Computed values

crystal, symmetry, system, measured, theory, remark, result
LiCdGa2, P2/m, -, -, MACE-MPA-0 (machine-learned potential), -, bulk modulus 37 GPa
ZrMoO5, Pm, -, -, PBEsol, -, volume 13.5 Å³ per atom
Ti3SiO8, P2/m, (001) in-plane biaxial strain of -3.6%, -, PBEsol, -, longest distance from Ti to its first shell of neighbours 2.012 Å; strain normal to the (001) plane 3.969 %
WCr3O8, Cmmm, "ε_biax = +1.6% in the (001) plane, all other strains zero", -, PBEsol, -, net moment 0.66 μB per atom
TiAu, Pmma, under an applied pressure of 9 GPa, -, PBE, -, net moment 0.24 μB per atom
tantala (Ta2O5), Pmmn, (001) in-plane biaxial strain of +1.5%, -, HSE06, doubtful: it includes the strain energy of another functional's geometry, energy relative to the unstrained cell 11.09 meV/atom
Hf2SnSe6, P-3m1, -, -, GW (G0W0 from PBEsol), -, theoretical smallest direct gap 1.475 eV
chromium sulfur bromide (CrSBr), Pmmn, -, "saturation moment per atom 0.9167 μB (orthorhombic layered van der Waals, single crystal, in a saturating field, magnetization)", rev-vdW-DF2, -, net moment 1.00 μB per atom
MoSeTe, -, "sheet, +2.4% biaxial strain in its plane", -, HSEsol, doubtful, ionization potential 6.02 eV
AlBN2, P-4m2, -, -, PBE, -, static permittivity 10.6
PtPdSi2, Pmn21, "ε_[100] = +1.2%, uniaxial", -, revPBE, -, volume 15.5 Å³ per atom
ScIn2GaN4, Cmmm, (001) in-plane biaxial strain of -1.2%, -, PBE, -, theoretical band gap 0.51 eV
iron palladium (FePd), R-3m, -, -, EAM (force field), -, volume 13.3 Å³ per atom
LaAs, P63/mmc, started as wurtzite, LaAs (Fm-3m): volume 28.72 Å³/atom (diffraction), LAK, -, volume 37.3 Å³ per atom
TaVSe5, I4mm, -, -, r2SCAN, -, density of states within about 0.2 eV of the Fermi level 0.635 states/eV per atom
trigonal selenium, -, (0001) in-plane biaxial strain of +2.4%, unstrained Se (P3221): volume 27.10 Å³/atom (diffraction), r2SCAN+D3(BJ), -, volume 27.6 Å³ per atom